3C-gallium monophosphide / OFR2 (remark: without LO-TO splitting) / highest zone-center phonon frequency: 358 cm-1; vs lab value: highest zone-centre phonon 366 cm⁻¹ (300 K, infrared reflectivity)
caesium tetrachlorocuprate (space group Pnma) / LAK / spin moment of Cu: 0.64 μB
beryllium hexaaluminate (space group P21/c) / revTPSS / lattice constant a: 8.963 Å / lattice constant b: 13.879 Å / lattice constant c: 9.594 Å / cell angle β: 90.03 degrees
MnNi (space group P4/mmm) / LAK / net magnetic moment: 2.49 μB/atom
α-BaZn2As2 (space group Pnma) / PBE0 / calculated band gap: 1.42 eV; vs lab value: BaZn2As2 (tetragonal ThCr2Si2-type (beta), I4/mmm): band gap 0.23 eV (ceramic, four-probe dc conductivity)
2H-stannic sulfide / OFR2 / isotropic shear modulus: 18.6 GPa / isotropic Young's modulus: 45.7 GPa / isotropic Poisson's ratio: 0.226 / elastic constant C11: 125 GPa / elastic constant C12: 32.2 GPa / elastic constant C13: 6.8 GPa
copper cobalt tin sulphide (space group I-42m) / r2SCAN+rVV10 / formation energy: -0.47 eV/atom
NaAsS2 (space group P21/c), r²SCAN-relaxed geometry / LC-ωPBE / calculated least direct gap: 6.53 eV; vs lab value: band gap 2.23 eV
α-indium monochloride / optB86b-vdW / volume: 28.7 Å³/atom; vs lab value: volume 29.56 Å³/atom (diffraction)
AlTi4N3 (space group P63/mmc) / revTPSS / elastic constant C33: 383 GPa / elastic constant C44: 170 GPa / elastic constant C66: 158 GPa
pyrite-type manganese ditelluride / optB86b-vdW / formation energy: -0.13 eV/atom; vs lab value: formation enthalpy -124.7 kJ/mol (powder, 298 K, EMF with liquid electrolyte)
V4Ag11KO16 (space group Pbca) / BLYP (remark: it relaxed far from the starting structure) / volume: 16.5 Å³/atom
cubic Laves phase lanthanum dialuminide / BEEF-vdW / isotropic shear modulus: 47.9 GPa / isotropic Young's modulus: 117 GPa / isotropic Poisson's ratio: 0.219 / elastic constant C11: 143 GPa / elastic constant C12: 32.3 GPa / elastic constant C13: 32.3 GPa; vs lab value: C11 144 GPa
cobaltous fluoride (space group P42/mnm) / HSEsol / formation energy: -2.47 eV/atom; vs lab value: formation enthalpy -692 kJ/mol (single crystal, 298 K)
spinel cobaltosic oxide / BEEF-vdW / calculated band gap: 0.50 eV
α-manganese(II) molybdate (space group C2/m) / r²SCAN / formation energy: -2.14 eV/atom; vs lab value: formation enthalpy -290.7 kcal/mol (298 K)
tetragonal calcium wolframate / revPBE (remark: of the electrons alone, at long wavelengths) / refractive index: 1.90 / birefringence: 0.0111; vs lab value: refractive index 1.93 (scheelite, single crystal, at 589 nm, mean of the principal indices), size of the birefringence 0.016 (scheelite, single crystal, at 589 nm)
hexagonal MnPtGa (space group P63/mmc) / SCAN / lattice constant a: 4.297 Å / lattice constant c: 5.544 Å; vs lab value: a = 4.334, c = 5.583 Å (single crystal, 300 K, single-crystal X-ray diffraction)
monoclinic double perovskite strontium yttrium niobate / r2SCAN0 / volume: 13.9 Å³/atom; vs lab value: volume 14.05 Å³/atom (293 K, diffraction)
Ti2GeC MAX phase / r2SCAN+D3 / bulk modulus: 173 GPa; vs lab value: bulk modulus 211 GPa (298 K, compression)
eta-Ni3Ti / revTPSS / lattice constant a: 5.035 Å / lattice constant c: 8.206 Å; vs lab value: a = 5.106, c = 8.307 Å (eta, hexagonal)
FeSO4 (space group Pnma) / BEEF-vdW / volume: 12.6 Å³/atom; vs lab value: volume 11.81 Å³/atom (293 K, diffraction)
Th2Cu3K3S7 (space group Cmcm) / MS2 / lattice constant a: 4.023 Å / lattice constant b: 14.263 Å / lattice constant c: 24.411 Å
ureyite (CrNaSi2O6) / BEEF-vdW / volume: 10.9 Å³/atom; vs lab value: volume 10.50 Å³/atom (297 K, diffraction)
SnBaS2 (space group P21/c), geometry: r2SCAN-rVV10 / mTASK / calculated band gap: 2.99 eV; vs lab value: band gap 2.4 eV (monoclinic)
tetragonal potassium hyperoxide / revTPSS / formation energy: -0.85 eV/atom; vs lab value: formation enthalpy -284.9 kJ/mol (298.15 K, National Bureau of Standards evaluation of measured thermochemical data)
beta-sodium ferrite / revTPSS / formation energy: -1.47 eV/atom; vs lab value: formation enthalpy -698.3 kJ/mol (orthorhombic, 298 K)
barium pentatitanate (space group P21/c) / r2SCAN0 (remark: of the electrons alone, at long wavelengths) / refractive index: 2.15 / birefringence: 0.0652
ilmenite NiTiO3 (space group R-3) / HSE06+D3 (remark: D3 may have made this false) / static dielectric constant: 17.9; vs lab value: static permittivity 18 (ceramic)
CsCl-type LuPd (space group Pm-3m) / PBE0 / formation energy: -1.01 eV/atom
barium diazide (space group P21/m) / BLYP (remark: of the electrons alone, at long wavelengths) / refractive index: 1.70 / birefringence: 0.312
β-silver monoiodide (space group P63mc) / HSE06+D3 / isotropic shear modulus: 3.98 GPa / isotropic Young's modulus: 11.5 GPa / isotropic Poisson's ratio: 0.442 / elastic constant C11: 37.4 GPa / elastic constant C12: 30.7 GPa / elastic constant C13: 28.5 GPa; vs lab value: shear modulus 4.4 GPa (β), Young's modulus 12 GPa (β), Poisson's ratio 0.4 (β), C11 29.3 GPa (β, single crystal, 298 K, constant electric field), C12 21.3 GPa (wurtzite, 298 K), C13 19.6 GPa (wurtzite, 298 K)